Computed values

Calculations on SiGe₇ [P4̄3m] with DFT-HSE06 yield a theoretical band gap of 0.9 eV.
With DFT-PBE, we obtain for the (11-20) surface of PdPtTe2 [P-3m1] (4.2 Å film) a density of states within about 0.2 eV of the Fermi level of 1.147 states/eV per atom.
Calculations on a Sn atom occupying a Sb lattice site (site 1 of 2) in Ga₃AsSb₂ [P3m1] (site fraction 1/8) with RPBE yield a density of states within about 0.4 eV of the Fermi level of 0.129 states/eV per atom.
With PET-OMAD-S (machine-learned potential), we obtain for Ta₂Mo₂CN₃ [P3m1] an elastic constant C44 of 205.1 GPa and a Poisson's ratio (Hill average) of 0.256.
With DFT (LDA), we obtain for MgSnSTe [R3m] a lattice constant a of 4.060 Å, a lattice constant c of 20.19 Å, a density of 5.231 g/cm³, a mean distance to the nearest neighbour of 2.794 Å and a shortest distance between two atoms of 2.600 Å.
Calculations on the (101) facet of cooperite (platinum(II) sulfide) (12.2-Å-thick slab) with PBE0@PBE yield a theoretical band gap of 2.1 eV. In experiments on bulk PtS (P42/mmc), the band gap is 0.64 eV (thermal gap).
Calculations on a neutral C interstitial in Hf2S [P63/mmc] (24-atom cell, Hf-rich) with PET-MAD-S 1.6 (machine-learned potential) yield a formation energy of -1.9 eV.
Calculations on Cs₃HF₂ [Immm] with DFT (LDA) yield a theoretical smallest direct gap of 3.167 eV.
Calculations on a sheet of WMoSe4 [Pmma] (1 layer) with r2SCAN+D3(BJ) yield an electron effective mass of 0.43 electron masses.
Calculations on an In atom occupying a Ga lattice site in zinc-blende gallium bismuthide [F4̄3m] (site fraction 1/16) with DFT-PBEsol yield a substitution energy of 0.1 eV.
With PET-MAD-S 1.6 (machine-learned potential), we obtain for CsLaCdN₂ [Cmc2₁] a formation energy of -0.4 eV per atom.
Calculations on a sheet of WSSe [P-3m1] (1 layer) with HSE06@PBE yield a theoretical band gap of 2.4 eV. Measurements on WSSe (P3m1) find an optical gap of 1.89 eV (film, 1 layer, 4 K, reflectance contrast and photoluminescence).
Calculations on a neutral Si-on-Sn antisite in Si₄Ge₃Sn [P3m1] (pure-element reservoirs, 32-atom supercell) with DFT-PBEsol yield a formation energy of -0.4 eV.
Calculations on a sheet of TaSSe [P63mc] (4 layers) with SCAN yield a theoretical band gap of 0.0 eV. When bulk TaSSe (phase not stated) is measured, the band gap is 0 eV (a metal, no gap).
Calculations on Ba3CaF4Cl4 [I4mm] with DFT-PBE (remark: doubtful) yield a hole mass (harmonic mean over directions) of 1.943 m_e.
With vdW-DF-cx, we obtain for Cr₂Tl (100) [I4/mmm] (7.6-Å-thick slab) (remark: doubtful) a density of states within about 0.2 eV of the Fermi level of 0.847 states/eV per atom.